Simulation summary

Calculations on Mg₃Al₁₄O₂₄ (magnesium aluminum oxide) [Cm, no. 8] with DD-RSH-CAM yield a calculated band gap of 8.58 eV. Calculations on Sr2AlO3F [P4/nmm] with DFT-HSE06 yield a calculated band gap of 5.07 eV. Calculations on Sr₁₅Ni₁₆MoO₄₈ (strontium nickel molybdenum oxide) [P1, no. 1] with r2SCAN+U yield a calculated band gap of 1.17 eV. Calculations on sulvanite-type copper tantalum telluride with r2SCAN+rVV10 yield a calculated band gap of 1.25 eV. With DD-r2SCANH with spin-orbit coupling, we obtain for GaTiTaO6 [P42nm] a calculated band gap of 3.99 eV. Calculations on CsTbMgTe₃ (cesium terbium magnesium telluride) [Cmcm, no. 63] (start: r²SCAN) with GW (G0W0 from r2SCAN) (remark: 4f levels left out) yield a calculated band gap of 3.24 eV. With r2SCAN+D4, we obtain for Te₃SeO₈ [P1̄, no. 2] a calculated band gap of 3.22 eV. With DFT-HSE06, we obtain for In₂Ga₃As₃S₃ [Pmm2, no. 25] a calculated band gap of 1.72 eV. With G0W0 with spin-orbit coupling, we obtain for LaPSe₄ [P2₁/m, no. 11] a calculated band gap of 2.29 eV. Calculations on CdTi₄N₃ (cadmium titanium nitride) [P6₃/mmc, no. 194] with DFT-r2SCAN yield a calculated band gap of 0.00 eV. Calculations on Sc₃P₂S [Immm, no. 71] with DFT-PBEsol yield a calculated band gap of 0.00 eV. Calculations on CuGeSiP₃ [Cm, no. 8] with DFT (LDA) yield a calculated band gap of 0.00 eV. As measured, PtS2 (P-3m1) has a band gap of 0.7 eV (powder, quoted from Hulliger). With HSE06+D3, we obtain for platinum disulfide [R3̄m, no. 166] a calculated band gap of 1.45 eV. Calculations on Pb31RuSe32 [Fmm2] with DFT-HSE06 yield a calculated band gap of 0.42 eV. With r2SCAN+rVV10, we obtain for Ho₂Ni₂In intermetallic [Cmmm, no. 65] (remark: 4f levels left out) a calculated band gap of 0.00 eV. Calculations on CaMn₂Sb₂ (calcium manganese antimonide) [P3̄m1, no. 164] with r2SCAN+rVV10 yield a calculated band gap of 0.37 eV.